At the MACE-MPA-0+D3(BJ) (machine-learned potential) level, ScInN2 (space group Fd-3m) shows an incompressibility of 186 GPa.
According to vdW-DF-cx, Si4GeC3 (space group P-43m) (remark: doubtful: it includes the strain energy of another functional's geometry) has an enthalpy of formation of 0.18 eV atom⁻¹.
At the r²SCAN level, wurtzite GaAs (space group P63mc) (uniaxially strained by -0.75% along [11-20]) (remark: without LO-TO splitting) shows a top zone-centre optical mode of 273 cm⁻¹. When GaAs (P63mc) is measured, the highest zone-centre phonon is 267 cm⁻¹ (nanostructure, Raman scattering at room temperature).
According to optB88-vdW, IrO2 (space group P42/mnm) (uniaxially strained by -4.5% along [001]) has a density of electronic states g(E) within roughly 0.2 eV on either side of the Fermi level of 0.525 states/eV per atom, a strain energy of 32.47 meV/atom and an applied uniaxial stress (σ > 0 for tension) of -19.83 GPa.
According to GGA-PBEsol, ordered In1.5Al0.5NP (space group P3m1) has a density of electronic states g(E) within roughly 0.2 eV on either side of the Fermi level of 0.090 states/eV per atom.
At the MACE-MPA-0 (machine-learned potential) level, Ta6WB7 (space group C2/m) shows a G_Hill of 209.7 GPa, a Hill-averaged Young's modulus of 520.4 GPa, a Poisson's ratio ν_H in the Hill approximation of 0.241, an aggregate compressional wave velocity V_P of 6.789 km s⁻¹, a speed of sound (shear waves, polycrystal) of 3.967 km s⁻¹ and an elastic Debye temperature θ_D of 572.5 K.
According to PBE+D3(BJ), ordered GaSe0.25S0.75 (space group P3m1) has a theoretical lowest direct band-gap energy E_dir of 1.393 eV.
At the GGA-PBEsol level, MgZn3O4 (space group P3m1) (+2.4% biaxial strain in the (11-20) plane) (remark: without LO-TO splitting) shows a top zone-centre optical mode of 570 cm⁻¹.
At the SevenNet-0 (machine-learned potential) level, CsTlBr3 (space group Pm-3m) shows an enthalpy of formation of -1.24 eV atom⁻¹.
According to GGA-PBEsol, Co3Fe (space group P-6m2) (remark: doubtful: it includes the strain energy of another functional's geometry) has an enthalpy of formation of 0.06 eV atom⁻¹.
At the GGA-PBEsol level, Hf2TiN3 (space group C2/m) (uniaxially strained by -1% along [001]) shows a volume per atom of 10.7 Å³/atom.
At the GGA-PBEsol level, MnNi2P (space group Fm-3m) shows a volume per atom of 11.0 Å³/atom.
According to SevenNet-0 (machine-learned potential), hcp Ag has a min. optical phonon freq. at Γ (imag. as negative) of 59.07 cm⁻¹.
According to GGA-PBE, TaNb2C3 (space group P-3m1) ((0001) biaxial strain, ε = -1.6%) has a lattice parameter along the a axis of 3.114 angstrom, a c of 7.848 angstrom, a density of 10.15 g/cc, an average nearest-neighbor distance of 2.218 angstrom, a smallest first-neighbour distance of niobium of 2.219 angstrom and a longest Nb bond length in the first coordination shell of 2.234 angstrom.
At the PBE+D3 level, Ga2NP (space group P3m1) (+2% biaxial strain parallel to (0001), zero out-of-plane strain) shows a theoretical electronic band gap of 0.00 eV.
At the PBE0 level, cubic perovskite PbHfO3 shows a theoretical electronic band gap of 4.21 eV. As measured, PbHfO3 (perovskite, Pbam) has a band gap of 3.4 eV (optical measurement).
At the GGA-PBEsol level, Ge2SiN4 (space group Cc) (pressurized to 16 GPa) shows a longest Ge bond length in the first coordination shell of 1.836 angstrom and a dilatation ΔV/V of -6.511 %.
According to MACE-MPA-0 (machine-learned potential), cooperite (PtS) ((100) biaxial strain, ε = -1.5%) has a min. optical phonon freq. at Γ (imag. as negative) of 90.59 cm⁻¹.
At the r²SCAN level, elpasolite Cs2NaYF6 (space group Fm-3m) shows a volume per atom of 18.4 Å³/atom.
At the PW91 level, HfTi3Si2Ge2 (space group Pm) shows a volume per atom of 16.3 Å³/atom.
According to PET-OMAD-S (machine-learned potential), WAlN2 (space group P3m1) has an incompressibility of 252 GPa.
At the PBE+D3 level, ordered ZnS0.5Te0.5 (space group R3m) ((0001) biaxial strain, ε = +0.8%) shows a CBM effective mass of 0.11 m₀.
At the GGA-PBE level, MgZn5O6 (space group Cm) ((001) biaxial strain, ε = +2.4%) shows a lattice parameter along the a axis of 17.47 angstrom, a unit-cell edge length b of 3.373 angstrom, a c of 5.156 angstrom, a density of 4.888 g/cc, an average nearest-neighbor distance of 2.017 angstrom and a smallest first-neighbour distance of zinc of 2.021 angstrom.
At the MACE-MPA-0 (machine-learned potential) level, Nb8AsP7 (space group C2) (+4.5% shear strain between [100] and [010]) shows a strain energy of 9.601 meV/atom and a σ_shear of 4.356 GPa.